DFT results

[DFT-PBEsol] α-potassium hydrogen difluoride (I4/mcm), at 8 gigapascals: average volume per atom = 11 Å³ per atom; vs experiment: KHF2 (I4/mcm) at ambient pressure: volume = 13.68 Å³/atom (diffraction)
[EAM (force field)] Al2AuCo (Fm-3m): average volume per atom = 15 Å³ per atom
[PET-MAD-S 1.6 (machine-learned potential)] KLiSe (P4/nmm), +0.75% biaxial strain in the (110) plane: average volume per atom = 25 Å³ per atom; vs experiment: unstrained KLiSe (P4/nmm): volume = 24.62 Å³/atom (diffraction)
[DFT-PBEsol] CsCl-type LiHg (Pm-3m): average volume per atom = 17 Å³ per atom; vs experiment: volume = 17.76 Å³/atom (diffraction)
[DFT (r2SCAN)] AlB2-type vanadium diboride, at 15 gigapascals: average volume per atom = 7 Å³ per atom; vs experiment: VB2 (P6/mmm) at ambient pressure: volume = 7.82 Å³/atom (diffraction)
[SCAN] CdI2-type palladium ditelluride, at 2 gigapascals: average volume per atom = 23 Å³ per atom; vs experiment: PdTe2 (P-3m1) at ambient pressure: volume = 23.90 Å³/atom (113 K, diffraction)
[PET-OMat-S+D3(BJ) (machine-learned potential)] zinc-blende GaAs (F-43m), at 6 GPa: average volume per atom = 21 Å³ per atom; vs experiment: GaAs (F-43m) at ambient pressure: volume = 22.59 Å³/atom (diffraction)
[MACE-MPA-0 (machine-learned potential)] Sr2CuO3 (Immm): average volume per atom = 15 Å³ per atom; vs experiment: volume = 14.54 Å³/atom (diffraction)
[DFT-PBE] Al (Fm-3m): average volume per atom = 16 Å³ per atom; vs experiment: volume = 16.60 Å³/atom (diffraction)
[DFT-PBEsol] Al2InP3 (I-4m2): average volume per atom = 22 Å³ per atom
[RPBE] ordered Cd0.5Hg0.5S (P3m1): average volume per atom = 27 Å³ per atom
[DFT-PBE] VTa2N3 (P-62m): average volume per atom = 11 Å³ per atom
[DFT (r2SCAN)] WHfC (P3m1): average volume per atom = 14 Å³ per atom
[DFT (r2SCAN)] gold(I) sulfide (Au2S) (Pn-3m): average volume per atom = 24 Å³ per atom; vs experiment: volume = 21.09 Å³/atom (diffraction)
[PET-OMAD-S (machine-learned potential)] TlInS2-II (R-3m): average volume per atom = 23 Å³ per atom; vs experiment: volume = 23.39 Å³/atom (diffraction)
[revPBE] ZrTi2NbN4 (P4mm): average volume per atom = 11 Å³ per atom
[optB88-vdW] C54 titanium disilicide (Fddd): average volume per atom = 15 Å³ per atom; vs experiment: volume = 14.14 Å³/atom (diffraction)
[DFT (r2SCAN)] tetragonal cesium superoxide: average volume per atom = 23 Å³ per atom; vs experiment: volume = 24.55 Å³/atom (diffraction)
[DFT (r2SCAN)] TiWC (I-4m2): average volume per atom = 13 Å³ per atom
[PET-MAD-S 1.6 (machine-learned potential)] Ir3Mo (P-6m2): average volume per atom = 15 Å³ per atom; vs experiment: Ir3Mo (P63/mmc): volume = 14.29 Å³/atom (diffraction)
[DFT (r2SCAN)] cubic boron nitride, at 12 gigapascals: average volume per atom = 6 Å³ per atom; vs experiment: BN (F-43m) at ambient pressure: volume = 5.91 Å³/atom (diffraction)
[PET-MAD-S 1.6+D3(BJ) (machine-learned potential)] ordered Mg0.5Cd0.5Se (P3m1): average volume per atom = 27 Å³ per atom
[DFT-PBE] AlSrSi (P-6m2): average volume per atom = 25 Å³ per atom
[PET-OMAD-S (machine-learned potential)] thallium (Tl) (Im-3m): average volume per atom = 28 Å³ per atom; vs experiment: volume = 29.25 Å³/atom (diffraction)
[DFT-PBE] ScBr3 (Pm-3m): average volume per atom = 37 Å³ per atom
[bond-order (force field)] zinc-blende CdTe (F-43m): average volume per atom = 34 Å³ per atom; vs experiment: volume = 34.01 Å³/atom (diffraction)
[DFT-PBEsol] TaTiC2 (P4/nmm), 2 + 2 superlattice: average volume per atom = 10 Å³ per atom
[MACE-MPA-0 (machine-learned potential)] rock salt strontium selenide (Fm-3m), uniaxial strain ∥ [110]: -0.8%: average volume per atom = 31 Å³ per atom; vs experiment: unstrained SrSe (Fm-3m): volume = 30.23 Å³/atom (diffraction)
[DFT-PBEsol] sodium (Na) (Im-3m), biaxially strained by +0.5% in the (110) plane (remark: doubtful): average volume per atom = 36 Å³ per atom; vs experiment: unstrained Na (Im-3m): volume = 37.98 Å³/atom (78 K, diffraction)
[DFT-PBEsol] Al2InN3 (P3m1): average volume per atom = 12 Å³ per atom
[DFT-PBE] antifluorite potassium selenide: average volume per atom = 39 Å³ per atom; vs experiment: volume = 37.69 Å³/atom (diffraction)
[DFT-PBE] zinc blende copper(I) chloride: average volume per atom = 20 Å³ per atom; vs experiment: volume = 19.90 Å³/atom (diffraction)